Calculated properties

KNaSe in F-43m, cubic, As_Se, 1 in 8 | revPBE+D3(BJ) | computed maximum gap around the Fermi energy: 1.331 eV | computed HOMO-LUMO energy gap ΔE_HL: 0.000 eV
WMoTe4 in P-3m1 | rev-vdW-DF2 | computed maximum gap around the Fermi energy: 0.728 eV | computed HOMO-LUMO energy gap ΔE_HL: 0.728 eV
cubic boron monophosphide, Ga_B, 1 in 27 | HSE | computed maximum gap around the Fermi energy: 1.866 eV | computed HOMO-LUMO energy gap ΔE_HL: 1.866 eV; vs observed: undoped BP (F-43m): band gap = 2.1 eV
rock-salt PbTe in Fm-3m | revTPSS | computed maximum gap around the Fermi energy: 0.859 eV | computed HOMO-LUMO energy gap ΔE_HL: 0.859 eV; vs observed: band gap = 0.32 eV (rock salt, 300 K)
chalcopyrite AISe, neutral Se_Ag, 32-atom cell | HSEsol (remark: doubtful) | computed maximum gap around the Fermi energy: 0.246 eV | computed HOMO-LUMO energy gap ΔE_HL: 0.246 eV; vs observed: undoped AgInSe2 (I-42d): band gap = 1.2 eV
ordered Cd0.5Zn0.5S in P3m1, trigonal, N_S (next to 3 Cd and 1 Zn), 25% N | GGA-PBE (remark: doubtful: the moment doesn't fit the electron count, so bands are partly filled on this k-mesh) | computed maximum gap around the Fermi energy: 0.436 eV | computed HOMO-LUMO energy gap ΔE_HL: 0.000 eV
szomolnokite (H2FeSO5) in C2/c, neutral Fe-on-S antisite, 36-atom cell | r²SCAN (remark: not the ground state; doubtful) | computed maximum gap around the Fermi energy: 0.538 eV
rock-salt ScN in Fm-3m, neutral F interstitial, 32-atom cell | r²SCAN | computed maximum gap around the Fermi energy: 0.406 eV | computed HOMO-LUMO energy gap ΔE_HL: 0.000 eV; vs observed: undoped ScN (Fm-3m): band gap = 0.9 eV
S3SbTl3 in R3m, rhombohedral | HSE06@PBE | computed maximum gap around the Fermi energy: 2.060 eV | computed HOMO-LUMO energy gap ΔE_HL: 2.060 eV; vs observed: band gap = 1.8 eV
ordered Rb<sub>0.5</sub>K<sub>0.5</sub>Br<sub>0.5</sub>I<sub>0.5</sub> in No. 123, neutral Rb on the K site, 32-atom cell | GGA-PBE | computed maximum gap around the Fermi energy: 4.007 eV | computed HOMO-LUMO energy gap ΔE_HL: 4.007 eV
cristobalite-like GeSe2 in I-42d | optB88-vdW | computed maximum gap around the Fermi energy: 1.449 eV | computed HOMO-LUMO energy gap ΔE_HL: 1.449 eV; vs observed: GeSe2 (amorphous): optical gap = 2.2 eV (optical absorption)
GaAl4P5 in I-4 | vdW-DF-cx | computed maximum gap around the Fermi energy: 1.543 eV | computed HOMO-LUMO energy gap ΔE_HL: 1.543 eV
MgSc2S4 in Fd-3m | r²SCAN | computed maximum gap around the Fermi energy: 1.994 eV | computed HOMO-LUMO energy gap ΔE_HL: 1.994 eV; vs observed: band gap = 3.0 eV (powder, 300 K, optical)
ordered In0.25Ga0.75Te0.5Se0.5 in P3m1, trigonal, Al_In, 1 in 4 | r2SCAN+rVV10 | computed maximum gap around the Fermi energy: 0.887 eV | computed HOMO-LUMO energy gap ΔE_HL: 0.887 eV
MgO5TiZr in Amm2, orthorhombic | LAK | computed maximum gap around the Fermi energy: 3.579 eV | computed HOMO-LUMO energy gap ΔE_HL: 3.579 eV
beta-gallium sesquioxide in C2/m, monoclinic, Ge_Ga (4-fold site), 8.33% Ge | GGA-PBE | computed maximum gap around the Fermi energy: 1.664 eV | computed HOMO-LUMO energy gap ΔE_HL: 0.000 eV; vs observed: undoped Ga2O3 (β, C2/m): band gap = 4.6 eV
Cl6Cs2InLi in Fm-3m, cubic, neutral V_Cs, 30-atom cell | r²SCAN (remark: doubtful: the moment doesn't fit the electron count, so bands are partly filled on this k-mesh) | computed maximum gap around the Fermi energy: 3.535 eV | computed HOMO-LUMO energy gap ΔE_HL: 0.000 eV
HfWO5 in Pmma, Nb substituting for W, 1 in 4 | GGA-PBE | computed maximum gap around the Fermi energy: 0.572 eV | computed HOMO-LUMO energy gap ΔE_HL: 0.000 eV
ordered Mg0.5Cd0.5F2 in P4/mmm, tetragonal, neutral Mg_Cd, 24-atom cell | HSE | computed maximum gap around the Fermi energy: 6.208 eV | computed HOMO-LUMO energy gap ΔE_HL: 6.208 eV
ordered W0.75Mo0.25SSe in Pm, monoclinic, Cl_S (site 1 of 4), 1 in 8 | GFN1-xTB (tight binding) (remark: doubtful: it relaxed to a cell whose proportions differ from the given one's by over 8%) | computed maximum gap around the Fermi energy: 0.975 eV | computed HOMO-LUMO energy gap ΔE_HL: 0.000 eV
In3Ga4P5As2 in Cm, Sn substituting for In (site 3 of 3), 16.7% Sn | GGA-PBE | computed maximum gap around the Fermi energy: 0.328 eV | computed HOMO-LUMO energy gap ΔE_HL: 0.000 eV
2H-AgCoO2 in P63/mmc | vdW-DF-cx | computed maximum gap around the Fermi energy: 0.226 eV | computed HOMO-LUMO energy gap ΔE_HL: 0.226 eV
Cd3MgS6Zn2 in P3m1, trigonal, In_Zn (site 2 of 2), 1 in 6 | PBEsol0 | computed maximum gap around the Fermi energy: 1.583 eV | computed HOMO-LUMO energy gap ΔE_HL: 0.000 eV
CsAuSe in Cmcm | GGA-PBEsol | computed maximum gap around the Fermi energy: 1.604 eV | computed HOMO-LUMO energy gap ΔE_HL: 1.604 eV